DFT results

When cubic Ti3Si in Pm-3n, cubic is calculated with DFT (r2SCAN), the lowest optical-branch frequency at the BZ center (negative for an imaginary mode) is 170.9 cm^-1.
When monoclinic LuAlSi2O7 in C2, monoclinic is calculated with r2SCAN+rVV10, the mean atomic volume is 10.7 Å³/atom.
We ran r2SCAN+SOC on A15 V3Sb (remark: doubtful: the average over energy may be far from the value at the Fermi level itself, and can even change the other way) and found that its electronic density of states near the Fermi level (within about 0.2 eV) is 0.495 states/eV per atom.
When NiAs-type MgS is calculated with DFT (r2SCAN), the mean atomic volume is 17.6 Å³/atom. As measured, MgS (Fm-3m) has a volume of 17.61 Å³/atom (diffraction).
When rhombohedral Tl3SbSe3 in R3m, rhombohedral is calculated with DFT-LDA, the conduction-band effective mass is 0.23 m0.
We ran DFT (r2SCAN) on monoclinic Ta2MoCO2 in Pm, monoclinic and found that its E_form is -1.18 eV per atom.
When hexagonal HfVS2Te2 in P-6m2, hexagonal (fixed HfMoS2Te2 cell) is calculated with hybrid DFT (HSE06), the theoretical bandgap energy is 0.00 eV.
We ran SG4 on orthorhombic Y2Si2CN6 in Immm, orthorhombic and found that its hole conductivity effective mass (directional harmonic mean) is 0.720 m0.
We ran WC on Au in Fm-3m (+2% uniaxial strain along [110]) and found that its mean atomic volume is 17.2 Å³/atom. In experiments on unstrained Au (Fm-3m), the volume is 16.88 Å³/atom (293 K, diffraction).
We ran hybrid DFT (HSE06) on tetragonal SrPt2SiAl in I-4m2, tetragonal (fixed SrPt2GaAl cell) and found that its electronic density of states near the Fermi level (within about 0.2 eV) is 0.424 states/eV per atom.
We ran hybrid DFT (HSE06) on R-Nb2O5 (+1.8% [010]/[001] shear strain) and found that its theoretical bandgap energy is 3.72 eV. Experiment gives unstrained Nb2O5 (phase not stated) a band gap of 3.48 eV.
When trigonal Hf2ZrSnSe8 in P3m1, trigonal is calculated with HSE06+D3(BJ), the theoretical bandgap energy is 1.06 eV.
When monoclinic SrIn2I4 in C2/m, monoclinic (pressure: 1 GPa) is calculated with DFT (PBEsol), the theoretical bandgap energy is 2.00 eV.
We ran PET-OMat-S (machine-learned potential) on tetragonal ScZrCoZn in P4mm, tetragonal and found that its E_form is -0.33 eV per atom.
We ran rigid-ion Morse (force field) on tetragonal TiSiO4 in I-4m2, tetragonal (remark: without LO-TO splitting) and found that its top zone-centre optical mode is 851 cm^-1.
When orthorhombic GaAlSb2 in Pmn21, orthorhombic is calculated with DFT (PBEsol), the lowest optical-branch frequency at the BZ center (negative for an imaginary mode) is 39.64 cm^-1, the lattice thermal conductivity (κ_xx + κ_yy + κ_zz)/3 at 300 K is 26.05 W m-1 K-1 and the mean κ_lat of the monoisotopic crystal at T = 300 K is 26.52 W m-1 K-1.
We ran rev-vdW-DF2 on rhombohedral GaSCl in R3m, rhombohedral and found that its lowest optical-branch frequency at the BZ center (negative for an imaginary mode) is 63.52 cm^-1, its lattice thermal conductivity (κ_xx + κ_yy + κ_zz)/3 at 300 K is 5.011 W m-1 K-1, its κ_lat ⊥ c at 300 K is 6.674 W m-1 K-1 and its mean κ_lat of the monoisotopic crystal at T = 300 K is 5.142 W m-1 K-1.
When Ti2CN4 in P-3m1 is calculated with DFT (PBEsol), the mean atomic volume is 10.3 Å³/atom.
When monoclinic Sr2As2O2TeSe2 in C2/m, monoclinic is calculated with r2SCAN+D3(BJ) (remark: doubtful: it includes the strain energy of another functional's geometry), the enthalpy of mixing ΔH_mix from the C2/m end members Sr2As2O2Te3 and Sr2As2O2Se3 is 15.56 meV/atom.
We ran hybrid DFT (HSE06) on TiPd in P4/nmm (remark: without LO-TO splitting) and found that its top zone-centre optical mode is 288 cm^-1.
When ScAsS in P4/nmm is calculated with PET-OMat-S (machine-learned potential), the mean atomic volume is 18.4 Å³/atom.
We ran PET-OMat-S (machine-learned potential) on tetragonal LaRu2GeP in I4mm, tetragonal and found that its elastic constant C44 is 73.97 GPa, its Poisson's ratio ν_H in the Hill approximation is 0.242, its polycrystalline longitudinal elastic wave velocity v_l is 5.149 km s⁻¹, its isotropic aggregate V_S is 3.002 km s⁻¹ and its Debye temperature Θ_D from the average sound velocity is 377.8 K.
We ran GW (G0W0 from HSE06) on TiSi2-type RuAl2 and found that its theoretical E_g^dir is 1.697 eV.
We ran hybrid DFT (HSE06) on tetragonal TlNbO3 in P4mm, tetragonal and found that its E_form is -2.20 eV per atom.